Task: estimate the HSE06+D3 result for a 2D sheet of Te₂As₂S (two monolayers in the same orientation, tellurium above arsenic).
Answer: calculated band gap 1.22 eV

Q: What does HISS give for Ni₂Co₂Nb₃Ta [I4mm] ((1,1) superlattice)?
A: The calculated band gap is 0.00 eV.

Q: What does HSE06 give for NbTaLi₂O₄ [P-3m1] ((2,2) superlattice)?
A: The calculated band gap is 2.31 eV.

Q: What does PBEsol give for Ga₂ZnCuZr₂Hf₂ [R3m] ((4,4) superlattice)?
A: The calculated band gap is 0.00 eV.

Q: What does WC give for MoSi2-type AlAu₂?
A: The calculated band gap is 0.00 eV.
Measurements on AlAu2 (phase not stated) find a band gap of 0 eV (metallic, no gap).

Task: estimate the r²SCAN result for Na2Cu2BrClI2 [P3m1] (2 + 2 superlattice).
Answer: calculated band gap 1.54 eV

Task: estimate the HSE06 result for B₄SbAsP₂ [Pm] ((2,2) superlattice).
Answer: calculated band gap 0.94 eV

Q: What does HSE12s give for Lu₂La₂SiGeO [I4mm] ((1,1) superlattice)?
A: The calculated band gap is 0.00 eV.

Task: estimate the HSE06 result for Cd₂Ag₂RbCsSe₄ [P-4m2] ((2,2) superlattice).
Answer: calculated band gap 1.63 eV

Task: estimate the PBEsol result for L12 SnNi₃ [Pm-3m].
Answer: calculated band gap 0.00 eV
In experiments on SnNi3 (P63/mmc), the band gap is 0 eV (metallic, no gap).

Task: estimate the DD-r²SCANH result for VNbAl₂O₈ [F-43m] ((1,1) superlattice).
Answer: calculated band gap 5.33 eV

Task: estimate the PBEsol result for AgRu₄MoTi₂ [P4/mmm].
Answer: calculated band gap 0.00 eV

Q: What does HSE06 give for NiSi2 [Fm-3m]?
A: The calculated band gap is 0.00 eV.

Task: estimate the r²SCAN result for KTaO3 [Pm-3m] (remark: doubtful: two programs disagree under PBEsol).
Answer: calculated band gap 2.58 eV
In the lab, KTaO3 (Pm-3m) shows a band gap of 3.4 eV.

Task: estimate the PBEsol result for AgCuBa₂Sb₂ [P-6m2] ((1,1) superlattice).
Answer: calculated band gap 0.00 eV

Q: What does LDA give for Rb2SrCaAsP [Pmm2] (1 + 1 superlattice)?
A: The calculated band gap is 0.94 eV.

Q: What does HSE06+D3(BJ) give for CdO [Fm-3m]?
A: The calculated band gap is 0.89 eV.
When it is measured, the optical gap is 2.5 eV (direct).

Q: What does HSE06 give for MoTiCN [P-3m1]?
A: The calculated band gap is 0.00 eV.

Task: estimate the optB88-vdW result for Al₂Co₂Ru₂NbTa [P-4m2] ((2,2) superlattice).
Answer: calculated band gap 0.00 eV

Q: What does HISS give for LaCoGeP [P4/nmm]?
A: The calculated band gap is 0.00 eV.

Task: estimate the HSE06 result for Al₂GaInSb₂As₂ [P2] ((1,1) superlattice).
Answer: calculated band gap 0.00 eV

Task: estimate the mBEEF result for a 2D sheet of ZnPbSe₂ (bilayer, parallel stacking, Se above a hollow site).
Answer: calculated band gap 0.00 eV

Task: estimate the evGW0@r²SCAN result for Na4SiGeO6 [Cm] (2 + 2 superlattice).
Answer: calculated band gap 6.65 eV

Task: estimate the vdW-DF2 result for ordered Zr₀.₅Ti₀.₅Si₂ [C2/m] ((2,2) superlattice).
Answer: calculated band gap 0.00 eV

Q: What does HISS give for a 2D sheet of BSe (bilayer, parallel stacking, Se over Se)?
A: The calculated band gap is 3.76 eV.

Task: estimate the HSE06+D3(BJ) result for a sheet of InGaSSe2.
Answer: calculated band gap 1.36 eV

Q: What does WC give for C15 Co₂Ti?
A: The calculated band gap is 0.00 eV.

Q: What does LDA give for ordered Mo₀.₅W₀.₅V₄ [P4/m] ((1,1) superlattice)?
A: The calculated band gap is 0.00 eV.

Q: What does EV93 give for Al₂InNAs₂ [P3m1]?
A: The calculated band gap is 0.00 eV.

Task: estimate the HLE17 result for Ni₄ZrMg [F-43m].
Answer: calculated band gap 0.00 eV

Task: estimate the HSE06 result for Fe₃TiHfAs₂ [R3m] ((2,2) superlattice).
Answer: calculated band gap 1.55 eV

Q: What does r²SCAN give for A15 Nb3Si [Pm-3n]?
A: The calculated band gap is 0.00 eV.
Experimentally, Nb3Si (Pm-3n) has a band gap of 0 eV (A15, a metal, no gap).